Calculated properties

InY6Te5 in C2/m, neutral vacancy on the Te sublattice (VTe) (site 1 of 3), simulation box of 36 atoms | PBEsol | electronic density of states near the Fermi level (within about 0.4 eV): 0.448 states/eV per atom
germanium ditelluride (1 1 0) in I-42d, 10.3 Å thin film | SCAN | calculated band gap: 0.44 eV; vs measured: GeTe2 (phase not stated): optical gap 0.82 eV (film, annealed at 100 °C, partly crystallised, Tauc plot)
Sn5Ag6 in C2/m | TM | electronic density of states near the Fermi level (within about 0.4 eV): 0.363 states/eV per atom
Ni3PtCo3Fe in R-3m, Zn replacing Fe (ZnFe), 1 out of 4 | HSE06 (remark: doubtful: it includes the strain energy of another functional's geometry) | ΔE_sub: 0.32 eV
AuRh3La2Sb4 in P-4m2, neutral Au-on-Sb antisite (AuSb) (site 3 of 3), relative to the pure elements, supercell of 30 atoms | PBEsol | E_f: 1.73 eV
Zn5MgSSe5 in Pm | r2SCAN | calculated max. energy gap near E_F: 2.078 eV | calculated HOMO-LUMO energy gap ΔE_HL: 2.078 eV
double perovskite CoFeLa2O6 in R-3 | r²SCAN+rVV10 (remark: doubtful) | electron effective mass m*: 1.05 m_e
manganese aluminum in Pm-3m, Re replacing Al (ReAl), 1 out of 16 | HISS | electronic density of states near the Fermi level (within about 0.4 eV): 0.299 states/eV per atom | electron spin polarization in an energy window around E_F: -14.24 % | largest atomic spin magnetic moment: 4.105 Bohr magnetons
A15 Mo3Si in Pm-3n, Al substituting for Mo, 1 in 24 | r²SCAN+D3(BJ)-ATM | ΔE_sub: 0.83 eV
Au4VSc in P4/mmm, neutral vacancy on the vanadium sublattice (v_V), simulation box of 24 atoms | PBEsol | electronic density of states near the Fermi level (within about 0.4 eV): 0.508 states/eV per atom | electron spin polarization in an energy window around E_F: 22.89 % | total spin moment m_s of the cell: 3.394 Bohr magnetons | largest atomic spin magnetic moment: 1.889 Bohr magnetons
Zn4HgSe2Te3 (11-20) in R3m, 8.5 Å thin film | AM05 (remark: doubtful: it includes the strain energy of another functional's geometry) | surface energy per unit area: 0.23 J/m2
Cs2MgH4 in I4/mmm, neutral H vacancy (6-fold site), 63-atom cell | r²SCAN+rVV10 | total spin moment m_s of the cell: 1 Bohr magnetons | largest atomic spin magnetic moment: 0.022 Bohr magnetons
GaTi4GeN2 (11-20) in P-6m2, 6.0 Å thin film | PBEsol | surface energy per unit area: 2.25 J/m2
Au2GaSb in I-42d | HSE06 (remark: doubtful: it includes the strain energy of another functional's geometry) | formation enthalpy: -0.03 eV per atom
Zn2Cd2KAs3 (11-20) in R-3m, 10.5 Å thin film | PBEsol | calculated band gap: 0.00 eV
Pt2Ge in P31m, Ni replacing Pt (NiPt) (11-fold site), 1 out of 18 | BLYP | electronic density of states near the Fermi level (within about 0.4 eV): 0.243 states/eV per atom
rock-salt gallium phosphide (0 0 1) in Fm-3m, 10.2 Å thin film | r2SCAN | surface energy per unit area: 0.41 J/m2; vs measured: GaP (F-43m): surface energy 0.94 J/m² ((110) face, fracture energy, fracture experiments)
Ru5Rh7 in P2/m, Ni substituting for Rh (next to 5 Rh and 7 Ru), 1 in 14 | HISS | electronic density of states near the Fermi level (within about 0.4 eV): 0.701 states/eV per atom
Ni14FeMn in P4/mmm, neutral vacancy on the Ni sublattice (VNi) (site 1 of 5), simulation box of 32 atoms | PBEsol | avg. 1NN radial relaxation around the defect (+ outward, − inward): -0.023 Å | largest atomic shift in the host crystal: 0.031 Å
Eu2H3Cl in P-3m1, Br replacing Cl (BrCl), 1 out of 4 | PBEsol | calculated HOMO-LUMO energy gap ΔE_HL: 0.000 eV
CaPS3 in P21/c, Se replacing S (SeS) (site 2 of 3), 1 out of 24 | HSE06 | a: 6.611 Å | b: 7.324 Å | length of lattice vector c: 11.20 Å | ⟨d_NN⟩ at the dopant site: 2.176 Å | change in cell volume per atom: 0.587 %
Ga2GeS (1 1 0) in I-42d, 4.0 Å thin film | PBEsol | calculated minimum direct band gap: 1.558 eV
VMnMgP2O8F2 in P-1, neutral vacancy on the P sublattice (v_P), simulation box of 30 atoms | r2SCAN | total spin moment m_s of the cell: 7 Bohr magnetons
Li4Si2TeSe4S in Cm | WC (remark: doubtful: it includes the strain energy of another functional's geometry) | formation enthalpy: -0.82 eV per atom
ZnHgMgS3 (0 1 0) in Imm2, 8.0 Å thin film | LDA (remark: doubtful: it includes the strain energy of another functional's geometry) | surface energy per unit area: 0.60 J/m2
BiLa14Mg in P4/mmm, neutral vacancy on the La sublattice (VLa) (site 3 of 5), simulation box of 32 atoms | PBEsol | electronic density of states near the Fermi level (within about 0.4 eV): 1.414 states/eV per atom
Pt2TiHfSe8, 2D sheet | PBEsol | ionization energy: 5.31 eV
Y2Sc4Sn3O2 in I4/mmm, (101) surface, 12.8 Å film | r2SCAN | ⟨d_NN⟩: 2.448 Å | vertical distance between the film's topmost and bottommost nuclei: 12.11 Å | separation of the closest pair of atoms: 2.169 Å
PdTeI in P42/mmc, S replacing Te (STe), 1 out of 8 | HISS (remark: doubtful: the cells may differ in a second way, such as a distortion that only some of them made, so their differences needn't come from the stated change) | electronic density of states near the Fermi level (within about 0.4 eV): 0.102 states/eV per atom
wurtz-stannite CdAg2GeS4, vanadium replacing Ag, 1 out of 8 | HISS (remark: doubtful: the moment doesn't fit the electron count, so bands are partly filled on this k-mesh) | calculated max. energy gap near E_F: 1.255 eV | calculated HOMO-LUMO energy gap ΔE_HL: 0.000 eV | total spin moment m_s of the cell: 3.75 Bohr magnetons | largest atomic spin magnetic moment: 2.707 Bohr magnetons; vs measured: undoped CdAg2GeS4 (Pna21): optical gap 2.32 eV (at an unstated temperature, by diffuse reflectance spectroscopy)
ordered PbSe0.75Te0.25 in Cmmm, neutral Pb self-interstitial (Pb_i), relative to the pure elements, supercell of 32 atoms | optB88-vdW | E_f: 2.43 eV
Sb2SeTe2 in Pnma, neutral vacancy on the Sb sublattice (VSb) (2-fold site), relative to the pure elements, supercell of 40 atoms | LDA (remark: doubtful: it includes the strain energy of another functional's geometry) | E_f: 1.59 eV